DFT results

We ran PBEsol on Sc2InGaN4 (C2/m) and found that its lowest optical phonon frequency at Γ (imaginary shown as negative) is 114.0 1/cm, its lattice thermal conductivity (κxx + κyy + κzz)/3 at room temperature is 5.321 W/m·K and its average κL at room temperature (isotopically pure) is 5.327 W/m·K. We ran MEAM (force field) on TiNi5 (Cmmm) ([001] axis strained by -3%, remaining dimensions unchanged) and found that its lowest optical phonon frequency at Γ (imaginary shown as negative) is 138.5 1/cm. We ran PBEsol on SrPdH6 (R-3m) (-2.25% uniaxial strain along [0001], other dimensions held) and found that its lowest optical phonon frequency at Γ (imaginary shown as negative) is 95.99 1/cm, its relative permittivity εr (electronic contribution, averaged over directions) is 6.211, its static refractive index n(0) averaged over directions is 2.492 and its birefringence (ne − no) is 0.103. When CdInPSe (R3m) is calculated with PET-OMAD-S (machine-learned potential), the lowest optical phonon frequency at Γ (imaginary shown as negative) is 42.01 1/cm. We ran SOGGA on AlB2P3 (P3m1) and found that its lowest optical phonon frequency at Γ (imaginary shown as negative) is 100.8 1/cm. When ordered Sr0.5Ca0.5O2 (C2) is calculated with r2SCAN+D3(BJ)-ATM, the lowest optical phonon frequency at Γ (imaginary shown as negative) is 133.3 1/cm, the relative permittivity εr (electronic contribution, averaged over directions) is 3.150 and the static refractive index n(0) averaged over directions is 1.775. We ran r²SCAN on ZrRuFeSn (F-43m) (uniaxial strain ε = +2.4% along [110]) and found that its lowest optical phonon frequency at Γ (imaginary shown as negative) is 179.4 1/cm. We ran PBEsol on NaSnAs (R3m) and found that its lowest optical phonon frequency at Γ (imaginary shown as negative) is 92.59 1/cm. When CoBi2O6 (P-31m) is calculated with r²SCAN, the lowest optical phonon frequency at Γ (imaginary shown as negative) is 27.22 1/cm. When LaGeTaO6 (P-31c) is calculated with PBEsol, the lowest optical phonon frequency at Γ (imaginary shown as negative) is 75.93 1/cm, the relative permittivity εr (electronic contribution, averaged over directions) is 4.440, the static refractive index n(0) averaged over directions is 2.107 and the birefringence (ne − no) is -0.142. When YCuS2 (P3m1) is calculated with SevenNet-0+D3(BJ) (machine-learned potential), the lowest optical phonon frequency at Γ (imaginary shown as negative) is 89.90 1/cm. We ran PBEsol on Be4ZrTi (Immm) and found that its lowest optical phonon frequency at Γ (imaginary shown as negative) is 87.29 1/cm. We ran r²SCAN on BaBSe3 (P1) (in the BaBS3 lattice) and found that its lowest optical phonon frequency at Γ (imaginary shown as negative) is 55.05 1/cm, its relative permittivity εr (electronic contribution, averaged over directions) is 5.925 and its static refractive index n(0) averaged over directions is 2.434. We ran MACE-MPA-0 (machine-learned potential) on full-Heusler Co2FeSi and found that its lowest optical phonon frequency at Γ (imaginary shown as negative) is 210.0 1/cm. When In3Ga2P5 (Imm2) is calculated with PET-MAD-S 1.6 (machine-learned potential), the lowest optical phonon frequency at Γ (imaginary shown as negative) is 60.94 1/cm, the lattice thermal conductivity (κxx + κyy + κzz)/3 at room temperature is 35.32 W/m·K and the average κL at room temperature (isotopically pure) is 36.02 W/m·K. We ran PET-MAD-S 1.6 (machine-learned potential) on Ag5Sn (C2) ((100) in-plane biaxial strain of -1%) and found that its lowest optical phonon frequency at Γ (imaginary shown as negative) is 63.14 1/cm. We ran rev-vdW-DF2 on B11 TiAu (P4/nmm) and found that its lowest optical phonon frequency at Γ (imaginary shown as negative) is 104.2 1/cm. When Ruddlesden-Popper Sr2TiO4 (I4/mmm) is calculated with PET-OMAD-S (machine-learned potential), the lowest optical phonon frequency at Γ (imaginary shown as negative) is 115.1 1/cm, the lattice thermal conductivity (κxx + κyy + κzz)/3 at room temperature is 5.165 W/m·K, the 300 K lattice thermal conductivity (LTC) transverse to the c axis is 5.770 W/m·K, the lattice thermal conductivity in the c direction at room temperature is 3.953 W/m·K and the average κL at room temperature (isotopically pure) is 5.180 W/m·K. As measured, Sr2TiO4 (I4/mmm) has a thermal conductivity of 2.9 W/(m K) (film, 200 nm, along c, 295 K, time-domain thermoreflectance). We ran r²SCAN on TiRuAl2 (F-43m) (4 GPa) and found that its lowest optical phonon frequency at Γ (imaginary shown as negative) is 205.5 1/cm, its lattice thermal conductivity (κxx + κyy + κzz)/3 at room temperature is 17.69 W/m·K and its average κL at room temperature (isotopically pure) is 18.35 W/m·K. When ordered Zr0.5Ti0.5GeO4 (Immm) (10 GPa) is calculated with PET-OMat-S (machine-learned potential), the lowest optical phonon frequency at Γ (imaginary shown as negative) is -46.18 1/cm. We ran PBEsol on CsSbTeO6 (P312) and found that its lowest optical phonon frequency at Γ (imaginary shown as negative) is 52.91 1/cm, its relative permittivity εr (electronic contribution, averaged over directions) is 3.128, its static refractive index n(0) averaged over directions is 1.769 and its birefringence (ne − no) is -0.227. We ran r²SCAN on MgAg2SiSe4 (I-42m) (+3% uniaxial strain along [001], other dimensions held) and found that its lowest optical phonon frequency at Γ (imaginary shown as negative) is 42.24 1/cm. We ran LC-ωPBE on antifluorite Li2Te ((001) in-plane biaxial strain of -0.5%) and found that its lowest optical phonon frequency at Γ (imaginary shown as negative) is 272.0 1/cm. When AgInTe2 (I-42d) (+2.25% uniaxial strain along [110], other dimensions held) is calculated with HSE06, the lowest optical phonon frequency at Γ (imaginary shown as negative) is 33.35 1/cm.